DFT results

LiCrSe2 [R-3m] | OFR2 | volume per atom: 18 Å³/atom
Chevrel-phase Mo3S4, at 6 GPa | r2SCAN | ΔV/V_0: -6.600 %
Nb2O5 [Pnma] | LC-ωPBE | computed direct gap E_g,dir: 9.949 eV | median energy of optical transitions: 14.80 eV; vs lab value: Nb2O5 (orthorhombic, Pbam): band gap = 3.5 eV
CO2 [P42/mnm], started as P41212 | LDA | volume per atom: 12 Å³/atom; vs lab value: CO2 (Pa-3): volume = 14.82 Å³/atom (150 K, diffraction)
Cs2NaSbBr6 [Fm-3m] | PBEsol | calculated density: 4.131 g/cm³ | mean nearest-neighbour distance: 3.025 Å | lattice parameter a: 11.27 Å | Sb-site bond length averaged over the 6 nearest neighbours: 2.774 Å
CaZnGe [P6_3/mmc] | WC | bulk modulus K: 61 GPa
C20H13Br2As [P-1] | LDA (remark: doubtful: it includes the strain energy of another functional's geometry) | E_f: 0.0 eV/atom
MnPtCoSn [F-43m] | r2SCAN | total magnetic moment per atom: 1.5 μB per atom
RuNi4Al5 [P4/mmm] | OFR2 (remark: doubtful: it includes the strain energy of another functional's geometry) | E_f: -0.7 eV/atom
Ti2WAl2 [P4/mbm] | r2SCAN | volume per atom: 16 Å³/atom
C4H12F4O2S2Sn2 [P-1], at 3 GPa | LMBJ | computed direct gap E_g,dir: 5.398 eV
C4Cl3CoO4Si [R3] | TASK | computed direct gap E_g,dir: 4.579 eV
K2Na3Br5 [C2/m] | SCAN | computed energy gap: 4.6 eV
Li2TiBr6 [P-31m] | MACE-MPA-0+D3(BJ) (machine-learned potential) | minimum optical phonon frequency ω_min at the Γ point (imaginary modes negative): 62.32 cm^-1
BaCrS2 [P4/nmm] | PBEsol | total magnetic moment per atom: 1.0 μB per atom
Zr2TiVS8 [P-3m1] | PBEsol+DMFT | maximum long-time d-shell magnetic moment in the paramagnetic phase: 0.924 μ_B | maximum instantaneous local moment of a d shell: 1.897 μ_B | quasiparticle mass enhancement: 1.839